## ordered GeS₀.₃₇₅Se₀.₂₅Te₀.₃₇₅ [#12], 6 GPa
r2SCAN results
cell volume per atom: 21 A^3/atom

## GeSc₂S₄ [#119]
PBE results
cell volume per atom: 21 A^3/atom

## ordered Ba₀.₅Sr₀.₅RuO₃ [#38], +1% strain applied along the [100] axis
PBE results
cell volume per atom: 13 A^3/atom

## rock-salt CaS [#225]
PET-OMat-S (machine-learned potential) results
cell volume per atom: 23 A^3/atom
measured: volume = 23.03 Å³/atom (diffraction)

## GaNaP₂S₇ [#5]
PBE results
cell volume per atom: 25 A^3/atom

## Sc4InGaN6 [C2/m]
PET-MAD-S 1.6 (machine-learned potential) results
cell volume per atom: 11 A^3/atom

## MoSTe [P3m1]
rev-vdW-DF2 results
cell volume per atom: 21 A^3/atom

## NaSr4Fe10P10 [I4/m]
PBE results
cell volume per atom: 16 A^3/atom

## ordered Hf₀.₂₅Ti₀.₇₅Si [#47]
PET-OMat-S (machine-learned potential) results
cell volume per atom: 15 A^3/atom

## In₃Ni₂ [#164]
PBEsol results
cell volume per atom: 17 A^3/atom
measured: volume = 17.65 Å³/atom (diffraction)

## Al₃Ga₃NP₅ [#8], +2% strain applied along the [010] axis
PBE results
cell volume per atom: 19 A^3/atom

## K₄AsF [#166]
PBE results
cell volume per atom: 32 A^3/atom

## VHf₂O₆ [#164]
PET-OMat-S (machine-learned potential) results
cell volume per atom: 10 A^3/atom

## Ni₂PtTeO₆ [#146]
MACE-MPA-0 (machine-learned potential) results
cell volume per atom: 12 A^3/atom

## Pb2HgF6 [I4/mmm]
PBEsol results
cell volume per atom: 16 A^3/atom

## SnTiO₄ [#30], -0.8% strain applied along the [010] axis
PBEsol results
cell volume per atom: 11 A^3/atom

## cubic SnCsBr₃, (110) biaxial strain, ε = +0.5%
r2SCAN results
cell volume per atom: 40 A^3/atom

## Sn₂HfMg₃O₉ [#123]
SevenNet-l3i5 (machine-learned potential) results
cell volume per atom: 13 A^3/atom

## ordered Hf₀.₅Ti₀.₅S₂ [#11]
r2SCAN results
cell volume per atom: 19 A^3/atom

## Sb2S3 [C2/m], +3% biaxial strain in the (001) plane
vdW-DF-C09 results
cell volume per atom: 24 A^3/atom
measured: unstrained Sb2S3 (Pnma): volume = 24.25 Å³/atom (173 K, diffraction)

## ordered Zr₀.₅Ti₀.₅O₂ [#65]
LAK results
cell volume per atom: 12 A^3/atom

## PtRh₅B₆ [#155], (0001) biaxial strain, ε = -1%
MACE-MPA-0 (machine-learned potential) results
cell volume per atom: 10 A^3/atom

## ZnSeO4 [F-43m]
PBE results
cell volume per atom: 17 A^3/atom

## Sr2ZrPbO6 [P4/mmm]
LDA results
cell volume per atom: 14 A^3/atom